Simulation summary

Q: What does HSE06 hybrid DFT give for AgCuGa2Te3Se (Cm) (remark: doubtful: it includes the strain energy of another functional's geometry)?
A: The energy relative to the P1 order with 67% unlike pairs is 20.43 meV/atom.

As measured, MgGa2O4 (alloy, Fd-3m) has a highest zone-centre phonon of 752.2 cm⁻¹ (Raman).
Q: What does MACE-MPA-0 (machine-learned potential) give for magnesium gallium oxide (MgGa2O4) (Cmce, No. 64) (remark: without LO-TO splitting)?
A: The highest zone-center phonon frequency is 661 cm⁻¹.

Task: estimate the DFT-LDA result for rubidium lead chloride (RbPbCl3) (R-3c, No. 167) (constrained to the RbPbBr3 lattice).
Answer: calculated band gap 2.40 eV

Q: What does r2SCAN50 give for zirconium tin sulfide (ZrSn2S6) (P-31m, No. 162) (ordered, space group P-31m, 33% unlike pairs) (remark: doubtful: it includes the strain energy of another functional's geometry)?
A: The energy relative to the P-31m order with 67% unlike pairs is -35.70 meV/atom.

Q: What does r2SCAN meta-GGA give for TiSn3S4Te4 (C2, No. 5) (under biaxial strain of -1.5% in the (100) plane)?
A: The volume is 27.6 Å³ per atom.

Task: estimate the PET-OMat-S (machine-learned potential) result for velikite (Cu2HgSnS4).
Answer: volume 21.9 Å³ per atom

Task: estimate the HSE06 hybrid DFT result for lutetium tantalum selenide (LuTaSe4) (P2/c, No. 13).
Answer: mean electron effective mass 1.13 electron masses

Q: What does MACE-MPA-0 (machine-learned potential) give for rubidium nickel hydride (Rb3NiH6) (Fm-3m, No. 225)?
A: The shear modulus (Hill average) is 6.20 GPa, the Young's modulus (Hill average) is 16.25 GPa, the elastic constant C11 is 25.00 GPa, the elastic constant C12 is 9.03 GPa, the elastic constant C44 is 5.22 GPa and the Poisson's ratio (Hill average) is 0.311.

Task: estimate the TM result for Na2Hg2CaBi2 intermetallic (R-3m, No. 166) (under biaxial strain of +2% in the (0001) plane, other dimensions fixed).
Answer: calculated band gap 0.00 eV

Task: estimate the sX-LDA result for hafnium titanium bromide (HfTiBr6) (Fm-3m, No. 225) (remark: not the ground state).
Answer: net magnetic moment 0.25 μB per atom

Task: estimate the r2SCAN meta-GGA result for Au5Cu4Bi intermetallic (P3m1, No. 156).
Answer: formation energy 0.05 eV per atom

Q: What does AM05 give for Ba4Mg3Zn intermetallic (P4/mmm, No. 123)?
A: The formation energy is -0.06 eV per atom.

Q: What does SevenNet-l3i5 (machine-learned potential) give for Ir2PtPd intermetallic (P4/mmm, No. 123)?
A: The shear modulus (Hill average) is 80.51 GPa, the Young's modulus (Hill average) is 219.6 GPa, the elastic constant C11 is 422.5 GPa, the elastic constant C12 is 157.4 GPa, the elastic constant C13 is 222.4 GPa and the elastic constant C33 is 373.6 GPa.

Q: What does GGA-PBEsol give for PbZn3S2Se2 (Cmm2)?
A: The mean electron effective mass is 0.27 electron masses.

Q: What does EAM (force field) give for Co4PtCu (Pmm2)?
A: The bulk modulus is 177 GPa.

Task: estimate the SevenNet-l3i5 (machine-learned potential) result for Pt5Ag (Cmmm) (remark: without LO-TO splitting).
Answer: highest zone-center phonon frequency 173 cm⁻¹

Task: estimate the PBEsol+U result for cesium uranium oxide (Cs2UO4) (Cmmm, No. 65) (+2% [100] uniaxial strain).
Answer: volume 26.4 Å³ per atom

Task: estimate the HSE06 hybrid DFT result for hafnium gold nitride (Hf3AuN) (Pm-3m, No. 221) (under biaxial strain of +2% in the (110) plane, other dimensions fixed).
Answer: calculated band gap 0.00 eV

Task: estimate the GGA-PBEsol result for CsRbF4 (P4/mmm).
Answer: energy relative to the Cmmm order -0.038 meV/atom

Q: What does r2SCAN meta-GGA give for cubic AgTaO3?
A: The mean electron effective mass is 0.36 electron masses.

Task: estimate the GGA-PBEsol result for hafnium lead oxide (Hf3PbO) (Cmcm, No. 63) (under biaxial strain of -3% in the (010) plane) (remark: doubtful).
Answer: energy relative to the unstrained cell 10.42 meV/atom

Task: estimate the HSE06 hybrid DFT result for Sr2Au3ZnGa4 intermetallic (P-4m2, No. 115).
Answer: density of states within about 0.2 eV of the Fermi level 0.376 states/eV per atom

Q: What does r2SCAN meta-GGA give for palladium silver sulfide (PdAg2S) (Cmcm, No. 63)?
A: The formation energy is -0.20 eV per atom.

Q: What does GGA-PBEsol give for BaPbZr2O6 (Amm2)?
A: The bulk modulus is 142 GPa.

Task: estimate the AM05 result for Mg2NiAl intermetallic (P6_3/mmc, No. 194) (+0.75% [1-100] uniaxial strain).
Answer: density of states within about 0.2 eV of the Fermi level 0.348 states/eV per atom

Task: estimate the r2SCAN meta-GGA result for zirconium platinum nickel silicide (Zr3Pt2NiSi3) (P3m1, No. 156).
Answer: formation energy -1.04 eV per atom

Task: estimate the GGA-PBEsol result for copper manganese oxide (CuMnO2) (P-1, No. 2) (+1% [100] uniaxial strain).
Answer: net magnetic moment 0.00 μB per atom

Q: What does GGA-PBEsol give for Nb3W2Mo2 intermetallic (R-3m, No. 166)?
A: The volume is 16.2 Å³ per atom.

Task: estimate the GGA-PBEsol result for KZnSbBr2Cl4 (C2, No. 5) (remark: without LO-TO splitting).
Answer: highest zone-center phonon frequency 234 cm⁻¹

Task: estimate the PBEsol+D3(BJ) result for CsPH (C2/m) (on the lattice of CsAsH).
Answer: calculated band gap 0.58 eV

Task: estimate the HSE12 result for NbWMoSe6 (Cm) (-1% biaxial strain in the (010) plane).
Answer: density of states within about 0.2 eV of the Fermi level 0.287 states/eV per atom

Q: What does GGA-PBEsol give for barium lanthanum tantalum oxide (Ba2LaTaO6) (Pmm2, No. 25) (remark: without LO-TO splitting)?
A: The highest zone-center phonon frequency is 781 cm⁻¹.